GaBP2 (R3m), (0001) biaxial strain, ε = +2% | PET-OMAD-S (machine-learned potential) (remark: without LO-TO splitting) | maximum zone-center phonon frequency (no LO-TO splitting) 710 cm-1
Ge2Al2O5 (P-3m1), cell parameters taken from Ge2Ga2O5 | rVV10 | hole effective mass m_h* harmonically averaged over directions 1.022 m₀
ordered KSnAs0.5Sb0.5 (P3m1), -1% [1-100] uniaxial strain | DFT-PBE (remark: doubtful: the gap is so narrow that the bands may be inverted) | hole effective mass m_h* harmonically averaged over directions 0.344 m₀
In4GaAlP6 (Cm), +1.12% shear strain between [001] and [010] | HSE06@PBE | calculated band gap 1.77 eV
Al3ScO6 (P-3m1), (0001) biaxial strain, ε = -3% | DFT-PBEsol | total (electronic + ionic) dielectric constant 14.9
magnesium tin nitride (R3m) | PBE+D3(BJ) (remark: doubtful: it includes the strain energy of another functional's geometry) | heat of formation -0.33 eV atom⁻¹
ScAsSe2Te, sheet, on the lattice of ScSbSe2Te | SevenNet-0 (machine-learned potential) (remark: without LO-TO splitting) | maximum zone-center phonon frequency (no LO-TO splitting) 225 cm-1
rhombohedral Sb (R-3m) | DFT-PBE | volume 31.5 Å³/atom [lab value: volume = 29.99 Å³/atom (78 K, diffraction)]
marcasite-type ruthenium diarsenide (Pnnm) | DFT-PBE | calculated smallest direct gap 0.772 eV
Ta2CS (R-3m), (10-10) biaxial strain, ε = -3.6% | DFT-PBEsol | strain component in the direction normal to (10-10) 3.193 %
ordered W0.5Mo0.5Se2 (P-6m2), (0001) biaxial strain, ε = +2.4% | DFT (LDA) | elastic strain energy 15.72 meV atom⁻¹ | mean in-plane stress σ_∥ (positive = tensile) 5.311 GPa
ordered Ga0.5Sc0.5N (R3m) | PET-OMat-S (machine-learned potential) | lowest Γ-point phonon frequency excluding acoustic modes (imaginary reported as negative) 126.0 cm-1